DFT results

[PBE] strontium magnesium nitride SrMg₂N₂ (P3̄m1) (remark: without LO-TO splitting): highest optical phonon frequency at Γ = 476 cm^-1
[PBEsol] hcp Co (P63/mmc), at 10 GPa (remark: without LO-TO splitting): highest optical phonon frequency at Γ = 300 cm^-1
[PBEsol] WZ InP, biaxial ε_∥ = -2%, (0001) plane (remark: without LO-TO splitting): highest optical phonon frequency at Γ = 338 cm^-1; vs experiment: unstrained InP (zincblende, F-43m): highest zone-centre phonon 308.2 cm⁻¹ (4.2 K, quoted from earlier work)
[PET-OMAD-S (machine-learned potential)] 4H-ZnSe (remark: without LO-TO splitting): highest optical phonon frequency at Γ = 234 cm^-1; vs experiment: ZnSe (zinc blende, F-43m): highest zone-centre phonon 205 cm⁻¹ (powder, 300 K, Raman scattering)
[PBEsol] zinc germanide Zn₂Ge (Fm3̄m) (remark: without LO-TO splitting): highest optical phonon frequency at Γ = 167 cm^-1
[LDA] CuGaS2 (P63/mmc) (remark: without LO-TO splitting): highest optical phonon frequency at Γ = 476 cm^-1; vs experiment: CuGaS2 (chalcopyrite, I-42d): highest zone-centre phonon 372 cm⁻¹ (Raman spectroscopy)
[LDA] tin silicide SnSi₅ (P3m1) (remark: without LO-TO splitting): highest optical phonon frequency at Γ = 492 cm^-1
[LDA] Hg₃S₂Se (P3m1), at p = 4 GPa (remark: without LO-TO splitting): highest optical phonon frequency at Γ = 305 cm^-1
[PBEsol+D3] cadmium mercury selenide CdHgSe₂ (Pmn2₁) (remark: doubtful: this method may have relaxed the cell to another structure than the given one; without LO-TO splitting): highest optical phonon frequency at Γ = 221 cm^-1
[PET-OMat-S (machine-learned potential)] Sn2Al (I4/mmm) (remark: without LO-TO splitting): highest optical phonon frequency at Γ = 188 cm^-1
[LDA] intermetallic WMo (Cmmm), biaxial ε_∥ = +1.5%, (010) plane (remark: without LO-TO splitting): highest optical phonon frequency at Γ = 244 cm^-1
[PET-MAD-S 1.6 (machine-learned potential)] scandium yttrium nitride Sc₅YN₆ (P2/m) (remark: without LO-TO splitting): highest optical phonon frequency at Γ = 659 cm^-1
[MACE-MPA-0 (machine-learned potential)] cobalt chloride CoCl₂, 2D form, biaxial in-plane strain ε = +1.2% (remark: without LO-TO splitting): highest optical phonon frequency at Γ = 217 cm^-1
[SevenNet-l3i5 (machine-learned potential)] intermetallic PdPt₅ (P6̄m2) (remark: without LO-TO splitting): highest optical phonon frequency at Γ = 170 cm^-1
[PBE] K₂ClBr (R3̄m), +3% strain applied along the [112̄0] axis (remark: without LO-TO splitting): highest optical phonon frequency at Γ = 139 cm^-1
[r²SCAN] gallium indium oxide GaInO₃ (P6₃/mmc) (remark: without LO-TO splitting): highest optical phonon frequency at Γ = 674 cm^-1
[PBEsol] yttrium ruthenium silicide YRu₂Si₂ (I4/mmm), at p = 12 GPa (remark: without LO-TO splitting): highest optical phonon frequency at Γ = 461 cm^-1
[MACE-MPA-0+D3(BJ) (machine-learned potential)] Al₂SeS (P6̄m2) (remark: without LO-TO splitting): highest optical phonon frequency at Γ = 437 cm^-1
[rigid-ion Morse (force field)] strontium tin oxide SrSnO₃ (Imma), biaxial ε_∥ = -4.5%, (001) plane (remark: without LO-TO splitting): highest optical phonon frequency at Γ = 932 cm^-1
[SevenNet-l3i5 (machine-learned potential)] rutile TiO₂ (P4₂/mnm), biaxial ε_∥ = +0.75%, (001) plane (remark: without LO-TO splitting): highest optical phonon frequency at Γ = 746 cm^-1; vs experiment: unstrained TiO2 (rutile, P42/mnm): highest zone-centre phonon 826 cm⁻¹ (Raman-active B2g mode)
[PET-OMAD-S (machine-learned potential)] GeSi11 (C2) (remark: without LO-TO splitting): highest optical phonon frequency at Γ = 501 cm^-1
[PET-OMat-S (machine-learned potential)] Zr2Nb4C3 (P-3m1) (remark: without LO-TO splitting): highest optical phonon frequency at Γ = 585 cm^-1
[PET-OMat-S (machine-learned potential)] PbSi₆C₇ (I4̄m2) (remark: without LO-TO splitting): highest optical phonon frequency at Γ = 869 cm^-1
[PBE] magnesium cadmium zinc oxide MgCdZn₂O₄ (P3m1) (remark: without LO-TO splitting): highest optical phonon frequency at Γ = 566 cm^-1
[CHGNet 0.3.0 (machine-learned potential)] rock-salt PbTe (Fm-3m), +0.75% uniaxial strain along [111] (remark: without LO-TO splitting): highest optical phonon frequency at Γ = 27 cm^-1; vs experiment: unstrained PbTe (Fm-3m): highest zone-centre phonon 31.7 cm⁻¹ (a transverse optical mode, at 300 K)
[MACE-MPA-0 (machine-learned potential)] InAlPSb (P-4m2), on the lattice of InAlAsSb (remark: without LO-TO splitting): highest optical phonon frequency at Γ = 329 cm^-1
[PBE] CaFCl (P4/nmm), lattice fixed to that of SrFCl (remark: without LO-TO splitting): highest optical phonon frequency at Γ = 287 cm^-1
[PBEsol] intermetallic MnFe (P4/mmm), biaxial ε_∥ = -4.5%, (100) plane (remark: doubtful; without LO-TO splitting): highest optical phonon frequency at Γ = 254 cm^-1
[PET-MAD-S 1.6 (machine-learned potential)] cubic perovskite TiPbO₃ (remark: without LO-TO splitting): highest optical phonon frequency at Γ = 479 cm^-1; vs experiment: TiPbO3 (tetragonal perovskite, P4mm): highest zone-centre phonon 626.8 cm⁻¹ (ceramic, 300 K, unpolarised Raman)
[MACE-MPA-0 (machine-learned potential)] L12 FePt₃ (remark: not the ground state; without LO-TO splitting): highest optical phonon frequency at Γ = 184 cm^-1
[SevenNet-l3i5 (machine-learned potential)] intermetallic AgSn₃ (Cmmm) (remark: without LO-TO splitting): highest optical phonon frequency at Γ = 96 cm^-1
[PBE] potassium tantalum niobium oxide K₂TaNbO₆ (Fm3̄m) (remark: without LO-TO splitting): highest optical phonon frequency at Γ = 867 cm^-1